Computed values

According to r2SCAN, Ta$_{2}$TiO$_{6}$ (space group P$\bar{1}$) has a volume per atom of 11.4 Å^3/atom. At the r²SCAN+rVV10 level, CdMg$_{4}$Te$_{5}$ (space group P3m1) shows a volume per atom of 33.7 Å^3/atom. At the r2SCAN level, Pd$_{5}$ZrGe (space group P4/mmm) shows a volume per atom of 16.1 Å^3/atom. According to r2SCAN, Au3HfTe4 (space group C2/m) has a volume per atom of 30.2 Å^3/atom. At the LDA level, Ti5N2 (space group C2/c) shows a volume per atom of 12.5 Å^3/atom. According to PBEsol, In$_{6}$Sc$_{5}$ (space group Immm) has a volume per atom of 22.6 Å^3/atom. Measurements on Sn4SI6 (C2/m) find a volume of 35.67 Å³/atom (diffraction). At the r²SCAN+rVV10 level, Sn$_{4}$SI$_{6}$ (space group C2/m) shows a volume per atom of 35.8 Å^3/atom. In experiments on CdP2 (Pna21), the volume is 23.07 Å³/atom (diffraction). At the r²SCAN+rVV10 level, CdP$_{2}$ (space group Pna2$_{1}$) shows a volume per atom of 23.0 Å^3/atom. According to r²SCAN+rVV10, beta-BiCsS$_{2}$ has a volume per atom of 33.2 Å^3/atom. Experimentally, Pt3Sc (Pm-3m) has a volume of 15.45 Å³/atom (diffraction). According to r2SCAN, Pt$_{3}$Sc (space group Amm2) (non-spin-polarized) has a volume per atom of 15.9 Å^3/atom. According to r2SCAN, VNbC$_{2}$ (space group R$\bar{3}$m) has a volume per atom of 10.1 Å^3/atom. According to HSE06, BeCd$_{7}$Cu$_{16}$Si$_{8}$S$_{32}$ (space group Cm) has a volume per atom of 19.1 Å^3/atom. Measurements on Bi2Te2S (R-3m) find a volume of 32.29 Å³/atom (diffraction). According to HSE06+D3, Bi$_{2}$Te$_{2}$S (space group R$\bar{3}$m) has a volume per atom of 29.5 Å^3/atom. At the r2SCAN level, Mo$_{3}$Ta$_{2}$ (space group I4/mmm) shows a volume per atom of 16.5 Å^3/atom. According to r2SCAN, AlZrPt$_{2}$ (space group P6$_{3}$/mmc) (non-spin-polarized) has a volume per atom of 17.2 Å^3/atom. According to r²SCAN+rVV10, Sc$_{4}$AsTe$_{3}$ (space group P6$_{3}$/mmc) has a volume per atom of 23.9 Å^3/atom.